DFT results

cubic ZnCs4Cl6 (Im-3m, No. 229) by GGA-PBE -> lowest q = 0 optical phonon frequency ν_opt (minus sign if imaginary) 32.52 cm⁻¹
AsSbSeTe2 (Cm) by PBE+D3(BJ) -> crystallographic density D_x 6.405 g cm⁻³, mean distance to the closest neighbouring atom 2.698 Å, lattice parameter a 14.62 Å, lattice parameter b 4.051 Å, unit-cell parameter c 9.329 Å, cell angle beta (conventional cell) 94.90 degrees
trigonal Ga3InTeSe3 (P3m1, No. 156), (0001) biaxial strain, ε = -0.75% by PBE0 -> computed energy band gap 1.96 eV
tetragonal Zn2CdO3 (I-4m2, No. 119), (001) biaxial strain, ε = -0.75% by PET-MAD-S 1.6+D3(BJ) (machine-learned potential) -> E(ε) − E(0) 0.329 meV/atom, average of the two in-plane principal stresses (tension taken as positive) -0.545 GPa
orthorhombic Co3Ru3Ta2 (Pmmm, No. 47), strained +6.75% in shear between [010] and [100] by DFT-LDA -> DOS within ~0.2 eV of E_F 1.107 states/eV per atom
Ta2CrC3 (Immm), -2% biaxial strain in the (001) plane by GGA-PBEsol -> net magnetization 0.33 μB/atom
LaNbO4 (P-4m2) by MACE-MPA-0 (machine-learned potential) -> V/N 12.8 Å³/atom; vs measured: LaNbO4 (C2/c): volume = 13.95 Å³/atom (diffraction)
hexagonal Ni6BAs2 (P-62m, No. 189) by MACE-MPA-0 (machine-learned potential) -> lowest q = 0 optical phonon frequency ν_opt (minus sign if imaginary) 102.1 cm⁻¹
trigonal WTaC (P3m1, No. 156), constrained to the HfWC lattice by GGA-PBEsol -> incompressibility 213 GPa
FeRe2CSn (P4/mmm) by revTPSS (remark: not the ground state) -> E_form 0.25 eV per atom
monoclinic SnSi3O8 (C2, No. 5) by GGA-PBE -> computed direct band gap 3.644 eV
rhombohedral PbSb2Te4 (R-3m, No. 166), +4.5% equibiaxial strain in (0001), other strain components zero by PBEsol0 -> computed energy band gap 1.14 eV
monoclinic InPd2Sr2 (C2/c, No. 15), uniaxial strain ε = +1.6% along [001] by r²SCAN -> V/N 25.8 Å³/atom; vs measured: unstrained InPd2Sr2 (C2/c): volume = 25.54 Å³/atom (diffraction)
SnSi3 (P-4m2), on the lattice of GeSi3 by GGA-PBEsol (remark: doubtful) -> DOS within ~0.2 eV of E_F 0.034 states/eV per atom
wolframite-type scandium orthotantalate, uniaxial strain ∥ [001]: +3%, transverse dimensions constant by GGA-PBE -> hole effective mass (harmonic mean over directions) 2.894 m_0, E(ε) − E(0) 9.261 meV/atom, axial stress under uniaxial loading (tensile positive) 8.604 GPa
monoclinic BiCuBr2I2 (P2/m, No. 10) by PBE+D3(BJ) -> V/N 31.9 Å³/atom
HfZrS4 (Cmmm) by HSE06@PBE -> computed direct band gap 1.324 eV
rhombohedral Al2Sc2YN5 (R3m, No. 160) by MACE-MPA-0 (machine-learned potential) -> c44 123.5 GPa, Poisson's ratio from the Hill-averaged bulk and shear moduli 0.248, polycrystalline P-wave velocity 8.910 km/s, isotropic aggregate V_S 5.155 km/s, elastic-constant Debye temperature T_D 768.3 K
tetragonal VBiCuO4 (P4322, No. 95) by PBE+U -> lattice parameter a 6.660 Å, unit-cell parameter c 9.657 Å
monoclinic Ti3Zr2N5 (C2/m, No. 12), uniaxial strain ε = -2.4% along [001] by GGA-PBE -> V/N 10.6 Å³/atom
cubic barium metastannate by r²SCAN (remark: doubtful) -> hole effective mass (harmonic mean over directions) 1.034 m_0
tetragonal SnNbSr2O6 (P4/mmm, No. 123) by GGA-PBE -> lattice parameter a 4.105 Å, unit-cell parameter c 8.273 Å, crystallographic density D_x 5.752 g cm⁻³, mean distance to the closest neighbouring atom 2.207 Å
cubic CoVSi (F-43m, No. 216), +3% equibiaxial strain in (001), other strain components zero by r²SCAN -> E(ε) − E(0) 33.12 meV/atom, average of the two in-plane principal stresses (tension taken as positive) 12.71 GPa
tetragonal HfSi5N8 (I-4, No. 82) by PET-MAD-S 1.6 (machine-learned potential) -> V/N 10.5 Å³/atom